Pb₂Cd₂SSe₃ in Cm; PBEsol; formation enthalpy: -0.5 eV/atom
Nb₅Fe₄Au in P4/mmm; r2SCAN; DOS within ~0.2 eV of EF: 0.862 states/eV per atom; DOS spin polarization near EF: 32.52 %; maximum spin magnetic moment on a single atom: 1.923 μB
TaFe2 in Fd-3m; WC; DOS within ~0.2 eV of EF: 1.232 states/eV per atom; DOS spin polarization near EF: -33.25 %; maximum spin magnetic moment on a single atom: 1.536 μB
ScInAl₂N₄ in Cmmm; MACE-MPA-0 (machine-learned potential); frequency of the lowest Γ-point optical mode (negative values denote imaginary frequencies): -142.0 1/cm
CSe₂ (carbon diselenide) in P4₂/mnm, initial space group P42/mnm; rVV10; isotropic shear modulus μ (Hill approximation): 2.17 GPa; Young's modulus (Voigt–Reuss–Hill average): 5.97 GPa; relative total energy (Pbcn phase taken as zero): 13.47 meV atom⁻¹; Voigt-Reuss-Hill Poisson ratio ν_VRH: 0.376
Tl₂SeCl₄Br₂ in I4/mmm; TM; calculated band gap: 2.2 eV
Ga₄AlInN₆ in R3, +2% (112̄0) biaxial strain; GFN1-xTB (tight binding); cell volume per atom: 14 Å³/atom
Ni₄AgAl₃ in P4/mmm; r2SCAN; D_calc: 7.179 g/cc; average nearest-neighbour interatomic distance: 2.484 angstrom; lattice parameter a: 3.956 angstrom; cell parameter along the c axis: 6.261 angstrom; ⟨dNN⟩ (Ag site, 12-fold coordination): 2.670 angstrom
Ga₃Al₄P₆N in R3m; r2SCAN; cell volume per atom: 19 Å³/atom
Mn2Au3Al in P4mm; PBEsol; formation enthalpy: -0.1 eV/atom
Au₃CoIn₂ in P3m1; optB88-vdW; magnetic moment: 0.2 μ_B/atom
Rb₂MnH₄ in I4/mmm, using the Rb₂MgH₄ cell parameters; LDA; DOS within ~0.2 eV of EF: 0.636 states/eV per atom; DOS spin polarization near EF: -48.12 %; maximum spin magnetic moment on a single atom: 3.664 μB
ZnAs₂F₁₂ in P1̄; r2SCAN+D3(BJ); lattice parameter a: 4.822 angstrom; b: 5.207 angstrom; cell parameter along the c axis: 8.336 angstrom; D_calc: 4.159 g/cc; average nearest-neighbour interatomic distance: 1.764 angstrom; shortest center-to-vertex distance in the F coordination polyhedron: 1.692 angstrom
SiH₈ in I4̄m2; r2SCAN+D3(BJ) (remark: without LO-TO splitting); highest phonon wavenumber at q = 0 (without LO–TO splitting): 4373 1/cm
Al₃S₄ in C2/m; OFR2; DOS within ~0.2 eV of EF: 0.165 states/eV per atom
InGa₂AlSb₄ in I4̄; HSE06; formation enthalpy: -0.2 eV/atom
Ni₂O₃ (dinickel trioxide) in Ia3̄; SevenNet-0 (machine-learned potential) (remark: without LO-TO splitting); highest phonon wavenumber at q = 0 (without LO–TO splitting): 381 1/cm
GaBr₂ (gallium(II) bromide) in C2/m; G0W0+BSE; R(589 nm): 12.17 %; refractive index n (λ = 589 nm): 2.071
Mg₃BN₃ (magnesium boronitride) in P4/mmm, -2% (001) biaxial strain; TASK; calculated smallest valence-to-conduction band gap at the same k-point: 1.879 eV
Hf₂IrPdSi₂ in P2₁/c; HSE06; calculated band gap: 0.0 eV
Mn₄Pt₂ZnCu in C222; HSE06; magnetic moment: 0.0 μ_B/atom
BiPb₂TaO₆ in I4/m; PBEsol; D_calc: 10.10 g/cc; average nearest-neighbour interatomic distance: 2.144 angstrom; lattice parameter a: 5.873 angstrom; cell parameter along the c axis: 8.587 angstrom; ⟨dNN⟩ (Bi site, 6-fold coordination): 2.328 angstrom
Ag₂SnBiTe₄ in Cmmm; r2SCAN; DOS within ~0.4 eV of EF: 0.429 states/eV per atom; energy relative to the P2/m ordering: 75.35 meV atom⁻¹
W (wolfram) in Fd3̄m, +1.5% (001) biaxial strain; r2SCAN; D_calc: 18.29 g/cc; average nearest-neighbour interatomic distance: 2.727 angstrom; shortest center-to-vertex distance in the W coordination polyhedron: 2.590 angstrom; longest W bond length in the first coordination shell: 3.193 angstrom; lattice strain perpendicular to the (001) planes: -2.427 %; vs expt.: unstrained W (bcc, Im-3m): density 19.27 g/cm³
Cs₂LiCrH₆ in P3̄m1; PBEsol; formation enthalpy: -0.2 eV/atom
K₄NiO₄ in C2/m, ferromagnetic configuration; PBEsol; cell volume per atom: 17 Å³/atom
Ca₂CrO₃Cl in P4/nmm; LDA; formation enthalpy: -2.8 eV/atom
TiAgCuAl in F4̄3m, using the ScAgCuAl cell parameters; PBEsol; calculated band gap: 0.0 eV
Cu₃AgGa₂Al₂Te₈ in C2, +0.8% (001) biaxial strain; PBEsol; strain energy Es: 1.035 meV atom⁻¹; mean biaxial stress (tension positive): 0.779 GPa
NbO₂ (niobium(IV) oxide) in I4₁/amd, +1.5% (001) biaxial strain; MACE-MPA-0 (machine-learned potential); cell volume per atom: 13 Å³/atom; vs expt.: unstrained NbO2 (I41/a): volume 11.72 Å³/atom (diffraction)
Ni₁₂AlSb₃ in P4/mmm; HSE06; calculated band gap: 0.0 eV
Ag₄Ga₄SeSTe₆ in Pm; r2SCAN; DOS within ~0.4 eV of EF: 0.407 states/eV per atom